Simulation summary

Within DFT (r2SCAN), alpha-AgGaO$_{2}$ (R$\bar{3}$m) (remark: without LO-TO splitting) is found to have a top zone-centre optical mode of 670 cm-1. In the lab, it shows a highest zone-centre phonon of 674 cm⁻¹ (3-layer polytype, powder, Raman).

Within r2SCAN+rVV10, CsSeCN (Pnma) (remark: without LO-TO splitting) is found to have a top zone-centre optical mode of 2092 cm-1. Measurements on it find a highest zone-centre phonon of 2057 cm⁻¹ (powder, Raman).

Na$_{3}$Co(NO$_{2}$)$_{6}$ (R$\bar{3}$) was studied in r2SCAN+U (remark: without LO-TO splitting), where its top zone-centre optical mode equals 1509 cm-1.

Within DFT (r2SCAN), ZrSnGe$_{2}$O$_{7}$ (C2) (remark: has imaginary modes; without LO-TO splitting) is found to have a top zone-centre optical mode of 888 cm-1.

Ag$_{2}$RhF$_{8}$ (C2/m) was studied in DFT (r2SCAN) (remark: has imaginary modes; without LO-TO splitting), where its top zone-centre optical mode equals 586 cm-1.

Within DFT (r2SCAN), TiCrP (P-62m) (remark: without LO-TO splitting) is found to have a top zone-centre optical mode of 453 cm-1.

MgFeCrO$_{4}$ (Imma) was studied in r2SCAN+U (remark: without LO-TO splitting), where its top zone-centre optical mode equals 671 cm-1.

Sc3PbC (Pm-3m) was studied in DFT (r2SCAN) (remark: without LO-TO splitting), where its top zone-centre optical mode equals 489 cm-1.

Within DFT (r2SCAN), perovskite CuSeO$_{3}$ (Pnma) (remark: without LO-TO splitting) is found to have a top zone-centre optical mode of 813 cm-1.

ZnIr2Te4 (Fd-3m) was studied in r2SCAN+rVV10 (remark: without LO-TO splitting), where its top zone-centre optical mode equals 209 cm-1.

Within r2SCAN+U, Cs₂UBr₆ (Fm-3m) (remark: without LO-TO splitting) is found to have a top zone-centre optical mode of 189 cm-1. Measurements on it find a highest zone-centre phonon of 197 cm⁻¹ (A1g mode).

Within DFT (r2SCAN), SrAg2V4O12 (P4/nbm) (remark: without LO-TO splitting) is found to have a top zone-centre optical mode of 944 cm-1.

Within r2SCAN+rVV10, BaGa2Se4 (Cccm) (remark: without LO-TO splitting) is found to have a top zone-centre optical mode of 291 cm-1.

MgNi$_{6}$Ge$_{6}$ (P6/mmm) was studied in DFT (r2SCAN) (remark: has imaginary modes; without LO-TO splitting), where its top zone-centre optical mode equals 344 cm-1.

Within r2SCAN+rVV10, CHN5O3 (Cc) (remark: without LO-TO splitting) is found to have a top zone-centre optical mode of 2732 cm-1.

Within DFT (r2SCAN), SrAu$_{2}$F$_{8}$ (I$\bar{4}$) (remark: without LO-TO splitting) is found to have a top zone-centre optical mode of 628 cm-1.

Y$_{7}$ScO$_{12}$ (C2/c) was studied in DFT (r2SCAN) (remark: without LO-TO splitting), where its top zone-centre optical mode equals 601 cm-1.

Within r2SCAN+rVV10, galena (PbS) (remark: without LO-TO splitting) is found to have a top zone-centre optical mode of 61 cm-1. Experimentally, it has a highest zone-centre phonon of 65 cm⁻¹ (at 300 K).

Mg$_{2}$RuH$_{4}$ (Cmcm) was studied in DFT (r2SCAN) (remark: without LO-TO splitting), where its top zone-centre optical mode equals 1905 cm-1.

Within DFT (r2SCAN), RaHg2F8 (I422) (remark: has imaginary modes; without LO-TO splitting) is found to have a top zone-centre optical mode of 483 cm-1.

Cs2PaF7 (C2/c) was studied in DFT (r2SCAN) (remark: without LO-TO splitting), where its top zone-centre optical mode equals 539 cm-1.

antifluorite Rb$_{2}$Te (Fm$\bar{3}$m) was studied in r2SCAN+rVV10 (remark: without LO-TO splitting), where its top zone-centre optical mode equals 88 cm-1.

BiSF (Pnma) was studied in r2SCAN+rVV10 (remark: without LO-TO splitting), where its top zone-centre optical mode equals 327 cm-1.

Within DFT (r2SCAN), Li2SrGeS4 (I-42m) (remark: without LO-TO splitting) is found to have a top zone-centre optical mode of 396 cm-1.

Cu$_{2}$MgSnTe$_{4}$ (I$\bar{4}$) was studied in r2SCAN+rVV10 (remark: without LO-TO splitting), where its top zone-centre optical mode equals 262 cm-1.

Gd$_{4}$Zr$_{3}$O$_{12}$ (P$\bar{1}$) was studied in DFT (r2SCAN) (remark: without LO-TO splitting), where its top zone-centre optical mode equals 707 cm-1.

Within DFT (r2SCAN), Ba2As2O5 (P21/c) (remark: without LO-TO splitting) is found to have a top zone-centre optical mode of 748 cm-1.

Within r2SCAN+U, AgCoF$_{3}$ (P$\bar{1}$) (remark: without LO-TO splitting) is found to have a top zone-centre optical mode of 430 cm-1.

Within r2SCAN+U, monoclinic Sr$_{2}$MnMoO$_{6}$ (remark: without LO-TO splitting) is found to have a top zone-centre optical mode of 764 cm-1.

ScGeTaO$_{6}$ (P4$_{2}$nm) was studied in DFT (r2SCAN) (remark: without LO-TO splitting), where its top zone-centre optical mode equals 844 cm-1.

orthorhombic Mo$_{2}$C was studied in DFT (r2SCAN) (remark: without LO-TO splitting), where its top zone-centre optical mode equals 696 cm-1.

Na$_{2}$P$_{2}$S$_{6}$ (P2$_{1}$/m) was studied in DFT (r2SCAN) (remark: without LO-TO splitting), where its top zone-centre optical mode equals 672 cm-1.